First-principles data

According to r2SCAN, Co at the Au position (Co_Au) in auricupride (Cu₃Au) (1/8 substitution) has a DOS within ~0.4 eV of EF of 0.285 states/eV per atom, a spin polarisation near the Fermi level of -1.13 % and a maximum local spin moment of 1.926 Bohr magnetons.
At the r2SCAN level, W₃LuLaO₁₂ [Cc, #9] shows a median optical transition energy of 8.409 eV and a ΔH_mix relative to La₂W₃O₁₂ (C2/c) and Lu₂W₃O₁₂ (C2/c) of 10.21 meV per atom.
At the LAK level, NaKGe₂As₂(11-20) [P3m1, #156] (3.8 Å thick layer) shows an E_vac − E_VBM of 3.30 eV.
According to r2SCAN, Sb at the Pd position (Sb_Pd) in atokite (SnPd₃) (1/24 substitution) has a ΔE_sub of 1.56 eV.
At the r2SCAN level, Pt₃Mo₇W₂ [Pm, #6] shows a DOS within ~0.4 eV of EF of 0.788 states/eV per atom.
According to r2SCAN+rVV10, Bi at the S position (Bi_S) (next to 1 Li) in Tl₂ThLi₂S₄ [C2/m, #12] (1/16 substitution) (remark: doubtful: it includes the strain energy of another functional's geometry) has a ΔE_sub of 3.72 eV.
According to rVV10, Cd substituting for As (site 2 of 2) in orpiment (As2S3) [P21/c] (1 in 16) has a ΔE_sub of 0.66 eV.
At the PET-MAD-S 1.6 (machine-learned potential) level, K4BeP2 [R-3m] shows a volume per atom of 31.9 Å³ per atom. Measurements on it find a volume of 32.36 Å³/atom (diffraction).
At the r2SCAN+rVV10 level, Al₃Ni₂CoRu₂ [R3m, #160] shows a DOS within ~0.4 eV of EF of 0.520 states/eV per atom, a spin polarisation near the Fermi level of -38.18 % and a maximum local spin moment of 2.181 Bohr magnetons.
At the r2SCAN level, a (010) slab of tellurium dioxide (TeO₂) [Fdd2, #43] (13.2 Å thick layer) shows an E_vac − E_VBM of 6.16 eV.
At the PBEsol level, TaNbC2 [R3m] shows a bulk modulus of 321 GPa.
According to HISS, the (101) surface of GdNbO4 [I41/a] (9.4 Å film) has a magnetic moment per atom of 1.17 Bohr magnetons per atom.
At the PET-MAD-S 1.6 (machine-learned potential) level, Ir₄TiSc₃ [P4/mmm, #123] (remark: without LO-TO splitting) shows a highest Γ-point phonon frequency of 346 cm⁻¹.
According to r2SCAN, O at the N position (O_N) in Co₈N [Fm-3m, #225] (1/4 substitution) has a ΔE_sub of -1.20 eV.
According to HISS, a neutral Zn vacancy defect (v_Zn) (site 3 of 3) in Zn₆Fe₆Hf [C2/m, #12] (26-site supercell) has a DOS within ~0.4 eV of EF of 0.319 states/eV per atom, a spin polarisation near the Fermi level of -0.06 %, a net spin magnetisation per cell of 32.52 Bohr magnetons and a maximum local spin moment of 3.121 Bohr magnetons.
According to HISS, Cu₂AgNi [P4/mmm, #123] has a DOS within ~0.4 eV of EF of 0.268 states/eV per atom.
At the PBEsol+SOC level, Fe₂SrO₆ [P-31m, #162] (remark: not the ground state) shows a maximum local spin moment of 2.236 Bohr magnetons and a largest absolute orbital contribution to an atom's magnetic moment of 0.004 Bohr magnetons.
At the PBEsol level, In at the Ta position (In_Ta) in Heusler AlCo₂Ta (1/8 substitution) shows a ΔE_sub of 0.98 eV.
According to PET-MAD-S 1.6 (machine-learned potential), Al substituting for Ga in GaGeO3 [P-31m] (1 in 6) has a ΔE_sub of -3.16 eV.
At the r2SCAN level, Au at the Pd position (Au_Pd) (next to 4 La and 8 Pd) in BiPd₆La [P4/mmm, #123] (1/24 substitution) shows a ΔE_sub of 0.17 eV.
At the r2SCAN level, Ga6AlP3As4 [Cm] shows a cell parameter a of 6.828 Å, a unit-cell parameter b of 3.941 Å and a unit cell dimension c of 22.66 Å.
At the HISS+SOC level, TlBeBr₃(001) [C2/m, #12] (5.4 Å thick layer) shows a computed minimum direct energy gap of 4.874 eV.
According to HSEsol, Ge₃Si [P2₁/m, #11] has a computed minimum direct energy gap of 0.744 eV.
According to r2SCAN+SOC, VTi₁₀Sb₅ [C2, #5] has a DOS within ~0.4 eV of EF of 0.897 states/eV per atom.
According to SevenNet-l3i5 (machine-learned potential), MnGe₄Se₅ [I4, #79] has a formation enthalpy of -0.22 eV/atom.
At the r2SCAN level, Nb substituting for Ta in Na3TaS4 [I-42m] (1 in 5) shows a computed maximum gap around the Fermi energy of 2.960 eV and a computed E_gap (HOMO-LUMO) of 2.960 eV.
According to LDA (VWN), Pd at the Rh position (Pd_Rh) in L12 Rh₃Nb (Pd doping level: 8.33%) has a DOS within ~0.4 eV of EF of 0.652 states/eV per atom.
At the HSE06 level, Bi at the Te position (Bi_Te) (next to 2 Ge, 3 In and 1 Sn) in SnIn₂GeTe₄ [P2/m, #10] (Bi doping level: 6.25%) shows a DOS within ~0.4 eV of EF of 0.350 states/eV per atom.
According to PBEsol, Re at the Pd position (Re_Pd) in L12 Cu₃Pd [Pm-3m, #221] (1/8 substitution) has a ΔE_sub of 2.52 eV.
According to LDA, a (100) film of VWRu (about 8 Å thick, with Ni for the outermost Ru) has a DOS within ~0.2 eV of EF of 1.033 states/eV per atom.
At the v2-sregTM level, PtCuCaO₄ [Imma, #74] shows a maximum local spin moment of 0.602 Bohr magnetons.
According to PBEsol, TaW2Mo5 [P42/mmc] has a DOS within ~0.4 eV of EF of 0.492 states/eV per atom.